Simulation summary

DFT-HSE06 gives HfNbZrS$_{6}$ (space group R3) (remark: doubtful: it includes the strain energy of another functional's geometry) a heat of formation of -1.44 eV atom⁻¹.
r²SCAN+rVV10 gives ZnPbO$_{3}$ (space group R32) (R32 ordered phase, 57% dissimilar pairs) a calculated bandgap energy of 0.24 eV.
WC gives CmPt$_{2}$ (space group Fd-3m) (at a pressure of 3 GPa) a DOS within ~0.2 eV of E$_{F}$ of 0.498 states/eV per atom, a spin polarization around the Fermi energy of -7.51 % and a largest local magnetic moment (spin contribution) of 6.637 μB.
DFT-HSE06 predicts that WMo$_{2}$O$_{6}$ (space group C222) (remark: doubtful: it includes the strain energy of another functional's geometry) has a heat of formation of -1.34 eV atom⁻¹.
DFT-r2SCAN gives MgZn3Se4 (space group P-4m2) a bulk modulus B of 61 GPa.
DFT (LDA) predicts that ordered Al$_{2}$Sn$_{0.5}$Si$_{0.5}$Se (space group I-4) has a calculated bandgap energy of 0.89 eV.
HSE06+D3 predicts that C$_{4}$H$_{2}$N$_{4}$S$_{4}$ (space group C2/c) (at a pressure of 1.5 GPa) (remark: doubtful) has a hole eff. mass (directional harmonic avg.) of 3.818 m_e.
vdW-DF-cx gives Cs$_{4}$HgP$_{2}$ (space group R-3m) a min. optical phonon freq. at Γ (imag. as negative) of 34.29 cm⁻¹.
r²SCAN+D3(BJ)-ATM gives monoclinic ReHf2S3Se3 (space group Cm) ((001) in-plane biaxial strain of +1%) a DOS within ~0.2 eV of E$_{F}$ of 0.165 states/eV per atom.
MS2 gives TlSbF6 (space group R-3) a heat of formation of -2.18 eV atom⁻¹.
DFT-r2SCAN gives Nb$_{6}$FeBi$_{2}$ (space group P-62m) (ε$_{biax}$ = -1.5% in the (11-20) plane) (remark: doubtful: the cells may differ in a second way, such as a distortion that only some of them made, so their differences needn't come from the stated change) a d$_{min}$(Nb–first shell) of 2.410 Å.
DFT-r2SCAN predicts that CrPt6Pb (space group P4/mmm) has a DOS within ~0.2 eV of E$_{F}$ of 1.065 states/eV per atom, a spin polarization around the Fermi energy of 48.64 % and a largest local magnetic moment (spin contribution) of 3.249 μB.
PET-OMat-S (machine-learned potential) predicts that CoRuSb$_{2}$ (space group P2$_{1}$/m) has a min. optical phonon freq. at Γ (imag. as negative) of 83.25 cm⁻¹.
DFT-PBEsol predicts that LiBiOSe (space group P4/nmm) has a heat of formation of -1.12 eV atom⁻¹.
DFT-PBEsol gives AgLiWO$_{4}$ (space group I-4) a heat of formation of -1.72 eV atom⁻¹.
DFT-HSE06 predicts that MnCo$_{3}$Pd$_{2}$Ni$_{2}$ (space group P-4m2) has a total magnetic moment per atom of 1.48 μ_B/atom.
DFT-r2SCAN predicts that Zr$_{3}$W$_{2}$ (space group I4/mmm) (-1.6% [001] uniaxial strain) has an avg. transverse strain ε$_{T}$ of 0.598 %.
MACE-MPA-0 (machine-learned potential) gives VWTiHf$_{2}$N$_{5}$ (space group Imm2) a min. optical phonon freq. at Γ (imag. as negative) of -100.0 cm⁻¹.
SOGGA predicts that Hf4Ag3PdCu4 (space group Fmm2) has a DOS within ~0.4 eV of E$_{F}$ of 0.456 states/eV per atom.
OFR2 predicts that TiCoB$_{2}$ (space group P2$_{1}$/c) has a DOS within ~0.4 eV of E$_{F}$ of 0.567 states/eV per atom.
DFT-HSE06 gives Pb$_{2}$SnTi$_{3}$O$_{9}$ (space group Cmmm) a calculated bandgap energy of 2.37 eV.
DFT-HSE06 predicts that SrLaRu$_{2}$Ge$_{2}$ (space group P4mm) has a volume per atom of 22.9 Å³ per atom.
HSE06@PBE gives BaSe$_{2}$Mo$_{2}$O$_{11}$ (space group Cmc2$_{1}$) (ε$_{biax}$ = +0.75% in the (010) plane) a calculated bandgap energy of 4.22 eV.
DFT-PBEsol predicts that CaTcF$_{6}$ (space group R-3) (ε$_{biax}$ = -2% in the (0001) plane) has a lattice parameter a of 5.764 Å, a c of 14.85 Å, a density of 2.937 g cm⁻³, a ⟨d$_{NN}$⟩ of 1.961 Å, a d$_{min}$(Tc–first shell) of 1.924 Å and a longest Tc–neighbour distance in the first coordination sphere of 1.924 Å.
DFT-HSE06 predicts that PbAg$_{2}$C$_{2}$O$_{6}$ (space group P-3) has a calculated bandgap energy of 4.34 eV.
PET-OMat-S (machine-learned potential) predicts that Y$_{2}$Zn$_{2}$In (space group P4/mbm) has a heat of formation of -0.46 eV atom⁻¹.
PET-OMat-S (machine-learned potential) predicts that PtSi (space group P6$_{3}$/mmc) (constrained to the PtGe lattice) has a bulk modulus B of 104 GPa.
DFT-r2SCAN gives MnPd6Au2 (space group C2/m) a total magnetic moment per atom of 0.61 μ_B/atom.
rVV10 predicts that Sn3Ge3Cl16 (space group P1) (+4.5% uniaxial strain along [100]) (remark: doubtful) has an electron band mass of 2.59 m_e.
DFT (LDA) predicts that MgZr$_{4}$Co$_{5}$ (space group P4/mmm) (constrained to the MgTi$_{4}$Co$_{5}$ lattice) (remark: doubtful) has a DOS within ~0.2 eV of E$_{F}$ of 0.751 states/eV per atom.
EAM (force field) predicts that Co$_{2}$Ni (space group C2/m) (remark: without LO-TO splitting) has an ω$_{max}$(Γ) of 317 cm⁻¹.
Experiment gives unstrained InSe (P63/mmc) a band gap of 1.28 eV. evGW@r²SCAN gives β-InSe (space group P63/mmc) (+2% uniaxial strain along [0001]) a calculated bandgap energy of 1.72 eV.